Calculated properties

Within DFT-PBEsol, Mg3HgS4 (space group Cmmm) is found to have a V/N of 18.3 Å³/atom.
LiAgSO4 (space group I-4) was studied in r2SCAN+D3(BJ), where its V/N equals 13.7 Å³/atom.
Within DFT (LDA), AuGaSe2 (space group P42/m) is found to have a V/N of 26.8 Å³/atom.
NbIrIn (space group P-62m) was studied in MS2, where its V/N equals 16.9 Å³/atom.
HfSnPt2Se8 (space group P2/m) was studied in r2SCAN+rVV10, where its V/N equals 23.8 Å³/atom.
TiAgAu (space group I4mm) was studied in DFT-PBEsol, where its V/N equals 16.4 Å³/atom.
Within mBEEF, HfAg3S4 (space group P-43m) is found to have a V/N of 28.9 Å³/atom.
Within revTPSS, CaTiIr2Ge (space group I-4m2) is found to have a V/N of 18.3 Å³/atom.
Within PET-MAD-S 1.6 (machine-learned potential), normal spinel magnesium aluminate (ε_[110] = +1.6%, uniaxial) is found to have a V/N of 9.5 Å³/atom. When unstrained MgAl2O4 (Fd-3m) is measured, the volume is 9.45 Å³/atom (diffraction).
Within DFT-HSE06, Ba2Ni2In (space group R-3m) (at 4 GPa) is found to have a V/N of 28.9 Å³/atom.
Within PET-MAD-S 1.6 (machine-learned potential), IrCu8 (space group I4/mmm) (ε_[110] = -1.5%, uniaxial) is found to have a V/N of 11.8 Å³/atom.
AgHg2GaTe4 (space group I-42m) (-2.4% biaxial strain parallel to (001)) was studied in HSEsol, where its V/N equals 31.2 Å³/atom.